DFT results

r2SCAN meta-GGA run on hexagonal La2O3 [P-3m1], -1.5% uniaxial strain along [1-100] (remark: without LO-TO splitting) finished: highest optical phonon frequency at Γ = 443 1/cm [experiment: unstrained La2O3 (P-3m1): highest zone-centre phonon 408 cm⁻¹ (single crystal, Raman spectroscopy)]
PET-OMat-S (machine-learned potential) run on Al4NP2As [P-4m2] (remark: without LO-TO splitting) finished: highest optical phonon frequency at Γ = 498 1/cm
PET-MAD-S 1.6+D3(BJ) (machine-learned potential) run on AgNCO [P21/m], -1.5% [100] uniaxial strain (remark: without LO-TO splitting) finished: highest optical phonon frequency at Γ = 2216 1/cm [experiment: unstrained AgNCO (P21/m): highest zone-centre phonon 2152 cm⁻¹ (powder, FT-IR absorption)]
DFT (PBEsol) run on SiGe9 [I-4m2], +1.6% uniaxial strain along [110], other dimensions held (remark: without LO-TO splitting) finished: highest optical phonon frequency at Γ = 379 1/cm
r2SCAN meta-GGA run on GaAl4As5 [I-4] (remark: without LO-TO splitting) finished: highest optical phonon frequency at Γ = 358 1/cm
HSE06 hybrid DFT run on CdO [I4/m] (remark: without LO-TO splitting) finished: highest optical phonon frequency at Γ = 562 1/cm [experiment: CdO (rocksalt, Fm-3m): highest zone-centre phonon 262 cm⁻¹ (infrared measurements)]
HSE06 hybrid DFT run on Ba2SbZnN [P4/mmm] (remark: without LO-TO splitting) finished: highest optical phonon frequency at Γ = 352 1/cm
rev-vdW-DF2 run on WSSe [R3m], ε_biax = +1.5% in the (0001) plane, all other strains zero (remark: without LO-TO splitting) finished: highest optical phonon frequency at Γ = 402 1/cm [experiment: WSSe (Janus 2H-type monolayer, P3m1): highest zone-centre phonon 423 cm⁻¹ (monolayer, 10 K, Raman)]
HSE06 hybrid DFT run on Fe3MgSn2 [P6/mmm] (remark: doubtful; without LO-TO splitting) finished: highest optical phonon frequency at Γ = 318 1/cm
HSE06 hybrid DFT run on ZnYScAl [F-43m] (remark: without LO-TO splitting) finished: highest optical phonon frequency at Γ = 266 1/cm
rVV10 run on LuHTeSe [Pm], on the lattice of YHTeSe (remark: without LO-TO splitting) finished: highest optical phonon frequency at Γ = 2243 1/cm
DFT (PBEsol) run on Zr2PtPdAl2 [P-6m2] (remark: without LO-TO splitting) finished: highest optical phonon frequency at Γ = 316 1/cm
SevenNet-l3i5 (machine-learned potential) run on Rh2CuZn3 [Cmmm] (remark: without LO-TO splitting) finished: highest optical phonon frequency at Γ = 235 1/cm
r2SCAN meta-GGA run on SrRuTeO6 [P312], at 20 GPa (remark: without LO-TO splitting) finished: highest optical phonon frequency at Γ = 757 1/cm
DFT (PBEsol) run on MgIr2In [Fm-3m] (remark: without LO-TO splitting) finished: highest optical phonon frequency at Γ = 304 1/cm
DFT (PBEsol) run on Sn2Pb2SSe3 [R3m] (remark: without LO-TO splitting) finished: highest optical phonon frequency at Γ = 203 1/cm